Simulation summary

[PBE] AlCu2ScO4 [P-3m1] (remark: without LO-TO splitting): highest Γ-point phonon frequency = 732 cm-1
[PBEsol] α-CsSO2F, -3% biaxial strain in the (001) plane: maximum first-shell F–neighbour separation r_max = 1.752 angstrom, strain perpendicular to the (001) plane = 2.532 %
[PBEsol] SnZn2GeO6 [R3], +2.25% biaxial strain in the (0001) plane: conduction-band effective mass = 0.18 m₀
[rev-vdW-DF2] MnPS3 [C2/m], +0.75% uniaxial strain along [010]: magnetization M = 0.00 μB per atom
[rev-vdW-DF2] Mo4S5SeTe2 [P3m1], -3% biaxial strain in the (0001) plane: lattice parameter a = 3.175 angstrom, c = 26.02 angstrom, mass density = 6.422 g cm⁻³, average distance from each atom to its closest neighbor = 2.462 angstrom, d_min(Mo–first shell) = 2.391 angstrom, maximum first-shell Mo–neighbour separation r_max = 2.707 angstrom
[PBEsol] SiGeO4 [P1]: V/N = 18.0 A^3/atom
[LAK] AgW [Pm-3m]: calculated electronic band gap = 0.00 eV
[r²SCAN] Mo2S3Te, two-dimensional structure, -1.5% biaxial strain in its plane: conduction band minimum below the vacuum level = 3.87 eV
[rVV10+U] PbZrSrBaO6 [Pmmm], on the lattice of BaSrZrTiO6: conduction-band effective mass = 0.33 m₀
[PET-OMat-S (machine-learned potential)] ReSTe [F-43m]: v_L (polycrystal) = 3.827 km s⁻¹, polycrystalline shear wave velocity = 2.197 km s⁻¹, θ_D from the mean sound velocity = 260.2 K
[r²SCAN+D4] rock salt CaO, at 0.5 GPa: conduction-band effective mass = 0.56 m₀; vs lab value: CaO (phase not stated) at ambient pressure: electron mass 0.5 m_e (700 K, Hall mobility)
[PBEsol] SnMoS4, two-dimensional structure: work function = 5.70 eV
[SevenNet-0 (machine-learned potential)] L10 FeNi, +1.5% uniaxial strain along [100]: V/N = 11.4 A^3/atom; vs lab value: unstrained FeNi (P4/mmm): volume 11.49 Å³/atom (diffraction)
[PBE+D3(BJ)] beta-CuCl (remark: doubtful: the result may have an error that comes from the set-up or the analysis): G_H = 8.57 GPa, E_Hill = 24.20 GPa, elastic stiffness c11 = 49.99 GPa, elastic stiffness c12 = 35.64 GPa, elastic stiffness c13 = 43.27 GPa, elastic stiffness c33 = 85.33 GPa; vs lab value: CuCl (F-43m): Young's modulus 24.8 GPa; CuCl (zincblende, F-43m): shear modulus 8.78 GPa (Hill average from single-crystal stiffnesses, ultrasonic pulse)
[PBEsol] HgPbSSe [Pmm2], at 1.5 GPa: lattice parameter a = 4.116 angstrom, lattice parameter b = 5.636 angstrom, c = 4.115 angstrom, mass density = 9.025 g cm⁻³, average distance from each atom to its closest neighbor = 2.819 angstrom, d_min(Pb–first shell) = 2.818 angstrom
[RPBE] NiPtGe2 [Pmc21]: average DOS within approximately ±0.2 eV of the Fermi level = 0.280 states/eV per atom